Simulation summary

double perovskite IrSm2NaO6
functional: r²SCAN
remark: 4f moments left out; the magnetic order is undecided
magnetic moment per atom: 0.20 μB per atom

monoclinic SF8(20-1) slab in #12
functional: r2SCAN+rVV10
γ_surf: 0.10 J/m^2

BaMgSi4O10 in P4/ncc
functional: HSE06
theoretical min. direct gap: 6.21 eV

orthorhombic lanthanum palladium silicide LaPd3Si(121) slab in #74
functional: r²SCAN
work function φ: 3.75 eV

rhombohedral intermetallic CaYMg17 in #160, H_{i} defect
functional: r²SCAN
interstitial hydrogen binding energy: 0.13 eV
relaxation volume of one H interstitial: -0.4 Å3
change in total cell magnetisation on addition of one hydrogen atom: 0.00 μ_B

tetragonal Al2Sr3O5F2 in #139, Cu_{i} defect
functional: the study of a defect (r2SCAN, against HSE06's band edges)
defect formation energy at mid-gap under the most favorable growth conditions: 4.66 eV
E_f(Cu_i) at E_F = E_VBM + E_g/2 with μ_Cu at its elemental value: 4.66 eV

Na2Hf2Al6C7 in P-3m1
functional: r²SCAN
enthalpy of formation: -0.30 eV per atom

hexagonal calcium gold silicide Ca2AuSi3 in #191, V_{Ca}^{0} defect
functional: r²SCAN
vacancy-induced change in total magnetic moment: 0.00 μ_B

trigonal Cd7PbCl12F6 in #149
functional: HSE06+D3
enthalpy of formation: -1.54 eV per atom

orthorhombic SiSe2 in Ibam
functional: r2SCAN+rVV10
enthalpy of formation: -0.49 eV per atom
experimental value: formation enthalpy = -180 kJ/mol (298 K, thermochemical tables)

SrRh6As4 in P-6m2
functional: LDA
enthalpy of formation: -0.67 eV per atom

orthorhombic cesium magnesium cadmium telluride Cs4MgCd5Te8(001) slab in #23
functional: r2SCAN+rVV10
γ_surf: 0.33 J/m^2

rhombohedral CaCN2 in #166
functional: HSE06
theoretical min. direct gap: 5.64 eV

orthorhombic intermetallic MgCuZn(121) slab in #74
functional: r²SCAN
work function φ: 4.10 eV

orthorhombic SnBa3Ge3Se in #42
functional: r²SCAN
magnetic moment per atom: 0.00 μB per atom

tetragonal nickel thallium aluminum phosphide Ni16TlAl10P2 in #123
functional: r²SCAN
magnetic moment per atom: 0.00 μB per atom

InNbO3 in R3m, (02-21) surface
functional: r²SCAN
γ_surf: 0.31 J/m^2

hexagonal barium platinum zinc silicide Ba3Pt2ZnSi3 in #189
functional: r²SCAN
enthalpy of formation: -0.73 eV per atom

orthorhombic GaInTeSe in #62
functional: r²SCAN
incompressibility: 17 GPa

triclinic calcium hafnium oxide Ca2Hf3O8(201) slab in #2
functional: r²SCAN
non-dissociative H2 adsorption energy with the r2SCAN functional: -0.15 eV

hexagonal zirconium tungsten carbide Zr3WC4 in #194
functional: r²SCAN
modulus of rigidity (G): 190 GPa
Young's modulus: 461 GPa

cubic intermetallic HfAl2(100) slab in #227
functional: r²SCAN
γ_surf: 1.87 J/m^2

rhombohedral cadmium zinc oxide CdZn6O7 in #146
functional: HSE06
enthalpy of formation: -1.45 eV per atom

Cs2Li2Cu2Te3 in I-4m2
functional: HSE06+D3
enthalpy of formation: -0.85 eV per atom

tetragonal thorium telluride ThTe4(001) slab in #125
functional: r²SCAN
E_vac − E_VBM: 5.46 eV

tetragonal Ga2SiTe in #115
functional: HSE06
theoretical bandgap: 0.80 eV

trigonal VBO4 in #152
functional: r2SCAN+U
density: 2.94 g/cm3
signed distance to the hull of all other phases (positive above): 7 meV atom⁻¹

triclinic lutetium telluride LuTe3(001) slab in #2
functional: r2SCAN+D4
work function φ: 6.21 eV

YCo2Si2 in I4/mmm
functional: a learned potential
relative energy of the lowest competing CSP structure (this crystal = 0, both MLIP-relaxed): 80 meV atom⁻¹

SrLaTaO4F2 in P-1
functional: r²SCAN
atomic volume: 14.6 Å³/atom

hexagonal lithium platinum silicide Li2PtSi3(10-12) slab in #194
functional: r²SCAN
γ_surf: 1.06 J/m^2

triclinic C12As4N12BrF31 in #1
functional: HSE06+D3
atomic volume: 13.9 Å³/atom